DFT results

Within LDA, TaPd2 [Immm] is found to have a density of states within about 0.4 eV of the Fermi level of 0.591 states/eV per atom. Within PBEsol, La3Pt2NiSn3 intermetallic [P-62m, #189] is found to have a lowest optical phonon at the zone centre (negative if imaginary) of 74.33 cm⁻¹. Ti2CoZn intermetallic [P4/mmm, #123] was studied in r²SCAN+rVV10, where its volume equals 13.9 Å³ per atom. Bi substituting for Sn in CuAlSnSe4 [I-4] (1 in 5) was studied in r²SCAN+D3(BJ)-ATM, where its calculated widest gap near the Fermi level equals 0.815 eV and its calculated gap between filled and empty levels equals 0.078 eV. In experiments on undoped CuAlSnSe4 (tetragonal), the band gap is 1.9 eV. Within OFR2, a neutral Fe vacancy in WFe4Zn [F-43m] (24-atom cell) is found to have a density of states within about 0.4 eV of the Fermi level of 0.785 states/eV per atom, a spin polarisation near the Fermi level of -4.78 %, a net spin moment of the cell of 25.37 μB and a largest spin moment on one atom of 2.071 μB. Within PET-OMat-S (machine-learned potential), Nb2TaMo2W4 intermetallic [C2/m, #12] is found to have a transverse speed of sound in a polycrystal of 2.495 km/s and an elastic Debye temperature of 326.3 K. The (010) surface of GaO [Immm] (9.9 Å film) was studied in HISS, where its calculated band gap equals 3.82 eV. Rb2MoWCl12 [R-3m] was studied in r²SCAN, where its formation energy equals -1.38 eV per atom. Ca3Pt4Ga2 intermetallic [C2/m, #12] was studied in HSE06 (remark: doubtful), where its density of states within about 0.2 eV of the Fermi level equals 0.372 states/eV per atom. Within HSE06, Nb incorporated on the Pt sublattice (site 5 of 5) in ordered PtSe1.8Te0.2 [P1, #1] (1/10 substitution) (remark: doubtful: it includes the strain energy of another functional's geometry) is found to have a substitution energy of -0.33 eV. Ta incorporated on the Mn sublattice in MnGa4 intermetallic [R-3m, #166] (1/6 substitution) was studied in vdW-DF-C09, where its density of states within about 0.4 eV of the Fermi level equals 0.361 states/eV per atom, its spin polarisation near the Fermi level equals 6.45 %, its net spin moment of the cell equals 0.697 μB and its largest spin moment on one atom equals 0.762 μB. Within HSE06, Si incorporated on the Al sublattice (next to 1 C and 3 N) in Al6C3N2 [R-3m, #166] (1/24 substitution) (remark: doubtful) is found to have a net spin moment of the cell of 0.500 μB and a largest spin moment on one atom of 0.017 μB. ordered In0.75Ga0.25Sb0.5As0.5 [Amm2, #38] was studied in WC, where its formation energy equals -0.07 eV per atom. Within HSE12s, Cd incorporated on the In sublattice in Pt9ZnIn2 intermetallic [P4/mmm, #123] (1/4 substitution) is found to have a density of states within about 0.4 eV of the Fermi level of 0.589 states/eV per atom. Within HSE06, a two-dimensional structure of SnSe (tin selenide) [P2_1/m, #11] (1-layer) (remark: doubtful: the cells may differ in a second way, such as a distortion that only some of them made, so their differences needn't come from the stated change) is found to have an electron affinity of 3.17 eV. As measured, SnSe (orthorhombic (GeS-type, Pnma)) has an electron affinity of 4.03 eV ((100) face, photoemission plus optical absorption). The (0001) surface of Ir3Al4 [R-3m] (20.2 Å film) was studied in mBEEF (remark: doubtful: it includes the strain energy of another functional's geometry), where its surface energy equals 1.76 J/m². The (10-10) surface plane of LiYbCu2P2 (lithium ytterbium copper phosphide) [P-3m1, #164] (6.8 Å thick film) was studied in HSE06, where its density of states within about 0.2 eV of the Fermi level equals 0.403 states/eV per atom. Within r²SCAN, P incorporated on the C sublattice in ordered Sc2CS0.5Se0.5 [P-6m2, #187] (1/8 substitution) is found to have a density of states within about 0.4 eV of the Fermi level of 0.150 states/eV per atom. The (001) surface plane of HfB (hafnium monoboride) [Cmcm, #63] (9.6 Å thick film) was studied in PBEsol, where its surface energy equals 2.99 J/m². Within r²SCAN+rVV10, K2AuI5 (potassium gold iodide) [C2/m, #12] is found to have a calculated band gap of 0.79 eV. Within PBEsol, MnFePd2Ni4 intermetallic [P4/mmm, #123] ((001) biaxial strain, ε_∥ = +0.5%) is found to have a density of states within about 0.4 eV of the Fermi level of 0.811 states/eV per atom and a largest spin moment on one atom of 3.477 μB. The (100) surface plane of K2NiCl4 (potassium nickel chloride) [I4/mmm, #139] (11.8 Å thick film) was studied in PBEsol (remark: doubtful: the cells may be in different spin or electronic states, so their differences needn't come from the stated change), where its surface energy equals 0.19 J/m². Within r²SCAN, O substituting for C (site 1 of 2) in Nb4AlC3 [P63/mmc] (16.7% O) is found to have a density of states within about 0.4 eV of the Fermi level of 0.377 states/eV per atom. Within HSE06, a neutral Te vacancy in CsAuTeSe2 [C2/c, #15] (periodic cell with 30 atoms) is found to have a calculated widest gap near the Fermi level of 1.720 eV and a calculated gap between filled and empty levels of 1.720 eV.